## In4GaP2Sb3 in R3m, +2% biaxial strain in the (0001) plane
HSE06 results
strain energy per atom: 8.138 meV atom⁻¹
average in-plane stress (tensile positive): 2.110 GPa

## HgZnTe2 in P-4m2, +1.5% biaxial strain in the (001) plane
PET-OMat-S (machine-learned potential) results
volume: 33.4 Å³ per atom

## In4PSb3 in P-4m2
r2SCAN results
volume: 32.6 Å³ per atom

## CaZrO3 in R3c
MS-B86bl results
theoretical minimum direct band gap: 4.826 eV

## RaAuSeF in P4/nmm
HSE06 results
remark: without LO-TO splitting
highest phonon wavenumber at q = 0 (without LO–TO splitting): 244 cm-1

## CrAu5 in Cmmm, on the lattice of WAu5
r2SCAN results
near-Fermi-level density of states (DOS, window half-width ≈ 0.2 eV): 0.314 states/eV per atom
spin polarization near the Fermi level: 2.74 %
max. atomic spin moment ms: 3.928 μ_B

## BeMg3Te3S in Cm
r2SCAN results
density ρ: 3.717 g cm⁻³
mean nearest-neighbour distance: 2.404 Å
length of lattice vector a: 8.540 Å
cell parameter along the b axis: 8.671 Å
lattice constant c: 7.275 Å
lattice parameter β (conventional cell): 124.5 °

## Al6MoWCo4 in I4/mmm
BEEF-vdW results
remark: doubtful
minimum optical phonon frequency ω_min at the Γ point (imaginary modes negative): 104.5 cm-1

## Ga3In2Bi5 in I-4m2, +2.4% biaxial strain in the (100) plane
PET-OMat-S (machine-learned potential) results
remark: without LO-TO splitting
highest phonon wavenumber at q = 0 (without LO–TO splitting): 164 cm-1

## ZrAuGe in P-6m2
PBEsol results
near-Fermi-level density of states (DOS, window half-width ≈ 0.4 eV): 0.471 states/eV per atom
VRH shear modulus G: 50.64 GPa
VRH Young's modulus: 135.5 GPa
elastic constant C11: 223.8 GPa
elastic constant C12: 150.2 GPa
elastic constant C13: 97.83 GPa

## TlMgScI2Br4 in C2
LDA results
remark: doubtful: it relaxed to a cell whose proportions differ from the given one's by over 8%
ΔEf: -1.84 eV atom⁻¹

## Mg2PbGePAs3 in P1, on the lattice of Mg2SnPbPAs3
WC results
theoretical energy gap: 0.15 eV

## Fe3Co4Ge in P4/mmm, at 2 GPa
r2SCAN results
volume change: -0.996 %

## Al2O3 in R3m
LAK results
volume: 9.1 Å³ per atom
measured: Al2O3 (R-3c): volume = 8.47 Å³/atom (diffraction)

## NH4At in Imm2, -2% biaxial strain in the (001) plane
PBEsol0 results
theoretical energy gap: 4.47 eV

## SrO2 in Cmcm, +0.75% uniaxial strain along [001]
r2SCAN results
minimum optical phonon frequency ω_min at the Γ point (imaginary modes negative): 92.71 cm-1
average ε∞: 2.666
long-wavelength refractive index n∞ averaged over polarisation directions: 1.633

## ScAlN2 in P4/mmm, +3.6% biaxial strain in the (001) plane
LDA results
strain energy per atom: 34.66 meV atom⁻¹
average in-plane stress (tensile positive): 14.39 GPa

## MgCdSSe in P3m1, -1.5% biaxial strain in the (0001) plane
TASK results
theoretical energy gap: 3.05 eV

## NaCaAlH6 in F-43m
EV93 results
mh* (harmonic average over directions): 0.667 m_e

## NbW3 in P4/mmm
PBEsol results
ΘD (elastic): 367.0 K

## Ca2Sn4Se5S in Cmmm
r2SCAN results
volume: 26.6 Å³ per atom

## CoRh7 in Fm-3m
PBEsol+SOC results
remark: not the ground state
near-Fermi-level density of states (DOS, window half-width ≈ 0.2 eV): 1.380 states/eV per atom
max. atomic spin moment ms: 1.904 μ_B
largest single-atom μ_orb (magnitude): 0.103 μ_B

## Au2Cu3 in I4/mmm, at 3 GPa
rVV10 results
near-Fermi-level density of states (DOS, window half-width ≈ 0.2 eV): 0.287 states/eV per atom

## SrSnSe2 in R-3m
LDA results
CBM effective mass: 0.19 m_e